Calculated properties

We ran HSE06+D3(BJ) on I substituting for Te in AuTeH in P-1 (1 in 12) (remark: doubtful: it includes the strain energy of another functional's geometry) and found that its substitution energy is 0.12 eV.
When a two-dimensional (2D) nanosheet of Ga2S3 (gallium(III) sulfide) in Cmc21 (1-layer slab) is calculated with rVV10, the formation energy per atom is -0.66 eV/atom.
We ran OFR2 on Cu3Ni2Ti in R3m and found that its formation energy per atom is -0.09 eV/atom.
When the (11-20) surface of Ti4Co3Pd in R-3m (4.2 Å film) is calculated with DFT (PBEsol), the average nearest-neighbour interatomic distance is 2.366 Å, the geometric slab thickness excluding atomic radii is 2.212 Å and the min. internuclear distance is 2.300 Å.
When a neutral P interstitial (P_i) in La4P2SbSe in P2/m (32 atoms/cell) is calculated with hybrid DFT (HSE06), the electronic DOS in a window of about ±0.4 eV centered on the Fermi energy is 0.271 states/eV per atom.
Measurements on Ru2Si3 (P-4c2) find a density of 6.96 g/cm³ (tetragonal, 300 K) and a = 5.526, c = 8.823 Å (diffraction). When tetragonal ruthenium sesquisilicide in P-4c2 is calculated with DFT (r2SCAN), the density is 6.911 g/cc, the average nearest-neighbour interatomic distance is 2.328 Å, the a-axis length is 5.573 Å, the lattice parameter c is 8.863 Å and the mean interatomic distance between silicon and its 2 nearest neighbouring atoms is 2.346 Å.
When substitutional B on the Si site (BSi) in Cu2ZnSiSe4 (copper zinc silicon selenide) in Pmn21 (1 out of 4) is calculated with hybrid DFT (HSE06), the substitution energy is 1.73 eV.
When the Ag2AlY4Zn (10-10) surface in R-3m (film 5.8 angstroms in thickness) is calculated with BEEF-vdW, the calculated bandgap is 0.00 eV.
When a neutral Zr interstitial (Zr_i) in Rh3TiZr2 in Immm (36 atoms/cell) is calculated with DFT (PBEsol), the electronic DOS in a window of about ±0.4 eV centered on the Fermi energy is 0.658 states/eV per atom.
When the Ag2Cu4Ni (100) surface in I4mm (film 4.1 angstroms in thickness) is calculated with DFT (PBEsol), the maximum spin magnetic moment on a single atom is 0.593 Bohr magnetons.
We ran DFT (r2SCAN) on N4SeTeZr4 in C2/m and found that its density is 6.484 g/cc, its average nearest-neighbour interatomic distance is 2.322 Å, its a-axis length is 28.05 Å, its cell length b is 3.684 Å, its lattice parameter c is 6.385 Å and its β angle of the conventional unit cell is 103.1 °.
We ran DFT (PBEsol) on the Ag2Mg2Sn2Sr (10-10) surface in R-3m (film 4.1 angstroms in thickness) and found that its calculated bandgap is 0.00 eV.
We ran DFT (PBEsol) on substitutional N on the C site (NC) (site 1 of 4) in ordered Ge2.75Si0.25C in Pm (1 out of 8) (remark: doubtful) and found that its substitution energy is -0.34 eV.
We ran r2SCAN+D3(BJ)-ATM on substitutional As on the Sb site (AsSb) (5-fold site) in a sheet of FInS4Sb2 (1 out of 8) (remark: doubtful) and found that its ionization potential (IP) is 6.17 eV.
We ran DFT (PBEsol) on a neutral Mo-on-Ir antisite (site 2 of 2) in VMoIr6 in P-6m2 (24-atom cell) and found that its electronic DOS in a window of about ±0.4 eV centered on the Fermi energy is 0.587 states/eV per atom.
When substitutional Sb on the Al site (SbAl) in Rh2O3(II)-type alumina (1 out of 16) is calculated with SevenNet-l3i5 (machine-learned potential), the substitution energy is 6.87 eV.
When GeI2La2 (P-3m1) is measured, the volume is 37.29 Å³/atom (diffraction). We ran MACE-MPA-0+D3(BJ) (machine-learned potential) on GeI2La2 in C2/m and found that its volume per atom is 36.1 Å^3/atom.
When substitutional Nb on the vanadium site (Nb_V) (site 1 of 4) in F3O3V2 in P1 (1 out of 12) is calculated with SOGGA, the total spin magnetic moment of the cell is 6 Bohr magnetons and the maximum spin magnetic moment on a single atom is 0.920 Bohr magnetons.
We ran hybrid DFT (HSE06) on the ordered PbS0.75Se0.25 (010) surface in P21/m (film 8.4 angstroms in thickness) and found that its surface energy σ is 0.22 J/m2.
We ran DFT (PBEsol) on a neutral Cl vacancy (VCl) (15-fold site) in Ba7Cl2F12 in P-6 (42 atoms/cell) and found that its calculated largest energy gap near the Fermi level is 4.508 eV and its calculated HOMO-LUMO gap is 0.766 eV.
When FePd12Ti3 in P-6m2 is calculated with DFT (r2SCAN), the a-axis length is 5.508 Å and the lattice parameter c is 8.941 Å.
We ran M11 on AgC2CuN2O2 in P-1 and found that its lowest photon energy hν with α ≥ 10 μm⁻¹ is 8.886 eV, its reflectivity R(λ = 589 nm) is 7.053 %, its n(589 nm) is 1.723, its extinction coefficient k at 589 nm is 0.000, its n(193 nm) is 1.909 and its extinction coefficient k at 193 nm is 0.000.
When a (110) film of Ru4CuAl5 (about 9 Å thick ({310} on the underlying cubic axes), with Ir for the outermost Ru) is calculated with hybrid DFT (HSE06), the calculated bandgap is 0.00 eV.
When ordered CaAl1.5Ga2.5 in C222 is calculated with optB88-vdW (remark: doubtful: it includes the strain energy of another functional's geometry), the enthalpy of mixing ΔH_mix from the I4/mmm end members CaAl4 and CaGa4 is -43.35 meV/atom.